DFT results

Task: estimate the r2SCAN+rVV10 result for a sheet of alpha-SnSe [Pnma] (1 layer).
Answer: IP 4.5 eV
Experimentally, SnSe (orthorhombic (GeS-type, Pnma)) has an ionisation energy of 4.92 eV ((100) face, XPS secondary cut-off).

Q: What does HSE06 give for a TiO2-II(001) slab [Pbcn, #60] (thickness t = 4.9 Å)?
A: The IP is 8.0 eV.
Experimentally, TiO2 (P42/mnm) has an ionisation energy of 7.57 eV (single crystal, (001) face, UPS work function plus XPS valence-band edge).

Q: What does GGA-PBEsol give for a monoclinic RbAuI3(100) slab [C2/m, #12] (thickness t = 11.7 Å)?
A: The IP is 4.9 eV.

Q: What does WC give for a monoclinic ordered Mg0.4Hg0.4Zn0.2Te(010) slab [Cm, #8] (thickness t = 6.8 Å)?
A: The IP is 5.2 eV.

Task: estimate the GGA-PBEsol result for a rhombohedral ordered PbTe0.5S0.5(11-20) slab [R-3m, #166] (thickness t = 4.4 Å).
Answer: IP 4.8 eV

Q: What does GGA-PBEsol give for a cubic GeTe(100) slab (thickness t = 6.0 Å) (remark: doubtful: the cells may differ in a second way, such as a distortion that only some of them made, so their differences needn't come from the stated change)?
A: The IP is 4.0 eV.

Task: estimate the AM05 result for a monoclinic TaNbO5(010) slab [Cm, #8] (thickness t = 3.8 Å).
Answer: IP 6.4 eV

Q: What does GGA-PBEsol give for a cubic InN(110) slab (thickness t = 3.5 Å)?
A: The IP is 5.5 eV.

Task: estimate the GGA-PBEsol result for a tetragonal ZrGeO4(100) slab [I-4m2, #119] (thickness t = 5.8 Å).
Answer: IP 6.4 eV

Q: What does HSE06@PBE give for a sheet of tetragonal BiOCl [P4/nmm] (1 layer)?
A: The IP is 8.2 eV.

Task: estimate the WC result for a rhombohedral HgSnCO(11-20) slab [R3m, #160] (thickness t = 10.9 Å).
Answer: IP 5.0 eV

Q: What does r²SCAN give for a sheet of HfSnPt2S8?
A: The IP is 6.6 eV.

Q: What does rev-vdW-DF2 give for an atomically thin sheet of α-GeS (N = 2 layers)?
A: The IP is 5.1 eV.
As measured, GeS (orthorhombic layered, Pnma) has an ionisation energy of 5.74 eV (XPS).

Q: What does LDA give for an atomically thin sheet of hexagonal GeC [P63/mmc, #194] (N = 2 layers)?
A: The IP is 4.9 eV.

Q: What does r²SCAN give for a monoclinic ordered In0.75Ga0.25As0.5Sb0.5(010) slab [Cm, #8] (thickness t = 4.4 Å)?
A: The IP is 5.2 eV.

Task: estimate the revPBE result for a (100) film of GaAlO3 (about 12 Å thick (on the ordered crystal's own axes)).
Answer: IP 6.7 eV

Q: What does GGA-PBE give for a rhombohedral ordered LiTa0.5Nb0.5O3(11-20) slab [R-3, #148] (thickness t = 10.4 Å) (remark: doubtful: the cells may differ in a second way, such as a distortion that only some of them made, so their differences needn't come from the stated change)?
A: The IP is 6.8 eV.

Q: What does rev-vdW-DF2 give for a 4H-Ge(0001) slab [P63/mmc, #194] (13.3 Å film with H-terminated surfaces)?
A: The IP is 4.5 eV.

Q: What does GGA-PBE give for an atomically thin sheet of BiSbSTe2?
A: The IP is 5.2 eV.

Task: estimate the HSE06 result for a monoclinic Sc2O3(100) slab [C2/m, #12] (thickness t = 22.5 Å).
Answer: IP 7.5 eV

Task: estimate the rVV10 result for an atomically thin sheet of α-SnO [P4/nmm, #129] (N = 2 layers).
Answer: IP 4.7 eV
In experiments on SnO (P4/nmm), the ionisation energy is 4.65 eV (film, p-type, measured in air, photoelectron spectroscopy in air).

Q: What does HSE06@PBE give for a sheet of Sb2OS2 [C2/m] (1 layer)?
A: The IP is 5.9 eV.

Q: What does PW91 give for a hexagonal GaP(11-20) slab (thickness t = 7.7 Å)?
A: The IP is 5.6 eV.
As measured, GaP (F-43m) has an ionisation energy of 5.83 eV (photothreshold).

Q: What does PW91 give for a trigonal ordered Mg0.75Hg0.25S0.25Te0.75(11-20) slab [P3m1, #156] (thickness t = 11.1 Å)?
A: The IP is 5.3 eV.